Calculated properties

[PBE] PbGe (space group #216), neutral H in an interstitial position, supercell size: 32 atoms (remark: doubtful: the k-mesh, or the interpolation on it, may be too coarse): N(E) within ~0.4 eV of EF = 0.171 states/eV per atom
[LDA] magnesium metagermanate ilmenite: density ρ = 5.065 g cm⁻³, average nearest-neighbor distance = 1.887 Å, lattice parameter a = 4.919 Å, lattice constant c = 13.61 Å, mean Ge–neighbor distance (6 nearest neighbors) = 1.901 Å; vs experiment: density 4.97 g/cm³ (ilmenite), a = 4.937, c = 13.741 Å (298 K, X-ray powder diffraction)
[MEAM (force field)] FeCo2Ni2 (space group #12): arithmetic mean of the Voigt and Reuss shear moduli = 80.11 GPa, isotropic Young's modulus in the Voigt–Reuss–Hill (VRH) scheme = 212.4 GPa, νH = 0.326, polycrystalline longitudinal sound velocity = 5.998 km s⁻¹, isotropic aggregate VS = 3.049 km s⁻¹, Debye temperature ΘD from the average sound velocity = 454.4 K
[r²SCAN] PbGeSi6C6Sn2 (space group #6): volume per atom = 16 Å3/atom
[SevenNet-0 (machine-learned potential)] ordered Si0.5Ge2.5N4 (space group #166): arithmetic mean of the Voigt and Reuss shear moduli = 124.5 GPa, isotropic Young's modulus in the Voigt–Reuss–Hill (VRH) scheme = 316.5 GPa, largest normal-mode wavenumber at the simulation cell's Brillouin-zone center = 789.7 cm⁻¹, enthalpy of mixing ΔH_mix from the Fd-3m end members Ge3N4 and Si3N4 = 9.646 meV/atom
[revPBE+D3] AgCuI2 (space group P21/m), sheet, 1 layer: ionization potential (IP) = 4.9 eV
[LAK] MnBi2Te4 (space group #166), neutral Te-site vacancy (next to 3 Bi), supercell size: 28 atoms: net spin magnetic moment per cell = 20 μB, maximum local spin moment = 4.352 μB
[PBE] KNaPb7 (space group #156): K0 = 23 GPa
[PBE] theta-tantalum(III) nitride (space group #187), neutral N-site vacancy, 36-site supercell, μ_N at the N-rich limit: defect formation energy = 4.7 eV
[PBEsol] W2MoN3 (space group #156): N(E) within ~0.4 eV of EF = 0.689 states/eV per atom
[LDA] NbFeCoSi (space group #216), (110)-oriented surface, film thickness 6.2 Å: N(E) within ~0.2 eV of EF = 0.862 states/eV per atom, maximum local spin moment = 0.016 μB
[PBEsol] ZrGeO4 (space group I-4m2), Sc substituting for Zr, 1 in 5: net spin magnetic moment per cell = 1 μB, maximum local spin moment = 0.124 μB